Simulation summary

NiAs-type manganese selenide by HSE06 → calculated smallest valence-to-conduction band separation at the same k-point 2.65 eV; vs expt.: MnSe (F-43m): band gap = 3.4 eV (film)
Pd4Sn12Sr in Im-3 by r²SCAN → wavelength of the dip in R(λ) 650 nm, R at the reflectance dip 63 %